Computed values

Crystal & Symmetry & Case & Theory & Remark & Result & experiment \\
\hline
NaNCO & R3m, #160 & at 4 GPa & GGA-PBEsol & - & volume 13 Å^3/atom & NaNCO (R3m) at ambient pressure: volume = 13.93 Å³/atom (diffraction) \\
ZrS & P4/nmm, #129 & - & DFT-LDA & - & electronic DOS in a window of about ±0.2 eV centered on the Fermi energy 0.600 states/eV per atom; avg. Fermi velocity v$_{F}$ 5.748 10⁵ m/s & - \\
Al$_{2}$ScInN$_{4}$ & P4mm, #99 & - & PET-OMAD-S (machine-learned potential) & without LO-TO splitting & highest phonon wavenumber at q = 0 (without LO–TO splitting) 762 1/cm & - \\
niningerite (MgS) & - & +1.5% shear strain between [110] and [001] & PBEsol on HSE06 bands + SOC & - & directionally averaged electron mobility at 300 K 139.7 cm2/V·s & - \\